DFT results

[hybrid DFT (HSE06)] BeZn7Te8 [Amm2], Hg substituting for Zn (site 1 of 4), 1 in 14: calculated widest DOS gap near the Fermi level EF = 2.172 eV, calculated energy separation between the highest filled and lowest empty states = 2.172 eV
[DD-r2SCANH] K2Hg2SO3Cl4 [P21/m]: calculated widest DOS gap near the Fermi level EF = 5.014 eV, calculated energy separation between the highest filled and lowest empty states = 5.014 eV
[LDA+U] baddeleyite-type titanium(IV) oxide: calculated widest DOS gap near the Fermi level EF = 2.695 eV, calculated energy separation between the highest filled and lowest empty states = 2.695 eV; vs measured: TiO2 (phase not stated): band gap 3.0 eV (298 K)
[GW (G₀W₀@r2SCAN)] HfLi2TeO6 [R3]: calculated widest DOS gap near the Fermi level EF = 6.006 eV, calculated energy separation between the highest filled and lowest empty states = 6.006 eV; vs measured: band gap 3.98 eV (powder)
[DFT-LDA] lithium metatantalate [Cmcm], oxygen-site fluorine (F_O) (next to 2 Li and 1 Ta), 1 in 18: calculated widest DOS gap near the Fermi level EF = 3.252 eV, calculated energy separation between the highest filled and lowest empty states = 0.138 eV; vs measured: undoped LiTaO3 (R3c): band gap 4.8 eV
[hybrid DFT (HSE06)] Mg5CaSe6 [C2/m], neutral vacancy on the selenium sublattice (V_Se) (site 1 of 2), 36-atom cell: calculated widest DOS gap near the Fermi level EF = 1.489 eV, calculated energy separation between the highest filled and lowest empty states = 1.489 eV
[hybrid DFT (HSE06)] Ga2In3PAs4 [Cm]: calculated widest DOS gap near the Fermi level EF = 0.818 eV, calculated energy separation between the highest filled and lowest empty states = 0.818 eV
[HISS] Cs3MnH5 [I4/mcm], neutral H interstitial, 36-atom cell: calculated widest DOS gap near the Fermi level EF = 3.277 eV, calculated energy separation between the highest filled and lowest empty states = 3.277 eV, net spin magnetic moment per cell = 19 Bohr magnetons, maximum site-projected spin moment = 3.836 Bohr magnetons
[hybrid DFT (HSE06)] Bi2Sr2O7 [Imma], bismuth-site titanium (Ti_Bi) (site 1 of 2), 1 in 8: calculated widest DOS gap near the Fermi level EF = 2.005 eV, calculated energy separation between the highest filled and lowest empty states = 2.005 eV, net spin magnetic moment per cell = 1 Bohr magnetons, maximum site-projected spin moment = 0.818 Bohr magnetons
[r2SCAN+D3(BJ)] SnHgNa2Se4 [I-4], mercury-site gallium (Ga_Hg), 1 in 4: calculated widest DOS gap near the Fermi level EF = 1.450 eV, calculated energy separation between the highest filled and lowest empty states = 0.000 eV
[hybrid DFT (HSE06)] chalcopyrite CdSiAs2 [I-42d], Ru substituting for Cd, 1 in 10: calculated widest DOS gap near the Fermi level EF = 0.801 eV, calculated energy separation between the highest filled and lowest empty states = 0.801 eV, net spin magnetic moment per cell = 2 Bohr magnetons, maximum site-projected spin moment = 1.290 Bohr magnetons; vs measured: undoped CdSiAs2 (chalcopyrite, I-42d): band gap 1.51 eV
[CAM-B3LYP] vacancy-ordered double perovskite Rb2PtCl6 [Fm-3m]: calculated widest DOS gap near the Fermi level EF = 6.405 eV, calculated energy separation between the highest filled and lowest empty states = 6.405 eV
[PBEsol+D3(BJ)] Ca3Li4Si2N6 [C2/m], nitrogen-site carbon (C_N) (4-fold site), 1 in 12: calculated widest DOS gap near the Fermi level EF = 1.684 eV, calculated energy separation between the highest filled and lowest empty states = 0.082 eV
[hybrid DFT (HSE06)] MnPdO4 [C2/m], neutral O vacancy (next to 2 Mn and 1 Pd), 36-atom cell (remark: not the ground state): calculated widest DOS gap near the Fermi level EF = 1.190 eV, calculated energy separation between the highest filled and lowest empty states = 1.190 eV, net spin magnetic moment per cell = 18 Bohr magnetons, maximum site-projected spin moment = 2.975 Bohr magnetons
[DSH] wurtzite cadmium(II) selenide [P63mc], cadmium-site niobium (Nb_Cd), 25% Nb (remark: doubtful: the moment doesn't fit the electron count, so bands are partly filled on this k-mesh): calculated widest DOS gap near the Fermi level EF = 0.542 eV, calculated energy separation between the highest filled and lowest empty states = 0.000 eV, net spin magnetic moment per cell = 2.25 Bohr magnetons, maximum site-projected spin moment = 1.666 Bohr magnetons; vs measured: CdSe (P63mc): band gap 1.75 eV (n-type)
[mBJ] PtSn2Se6 [C2/m]: calculated widest DOS gap near the Fermi level EF = 0.981 eV, calculated energy separation between the highest filled and lowest empty states = 0.981 eV